DFT results

SCAN+rVV10 predicts that ZrVRu$_{2}$ [P4/mmm] has a calculated E$_{gap}$ of 0.00 eV.

Experiment gives HfS0.5Se1.5 (alloy, P-3m1) a band gap of 1.35 eV (300 K, optical absorption edge). B3LYP predicts that ordered HfS$_{0.5}$Se$_{1.5}$ [P$\bar{1}$] has a calculated E$_{gap}$ of 1.60 eV.

hybrid DFT (HSE06) predicts that CdIn$_{2}$PbO$_{6}$ [R$\bar{3}$] has a calculated E$_{gap}$ of 1.43 eV.

GW (G₀W₀@r2SCAN) gives In$_{3}$AlSbAs$_{3}$ [Pmm2] (constrained to the In$_{3}$AlSbP$_{3}$ lattice) a calculated E$_{gap}$ of 1.20 eV.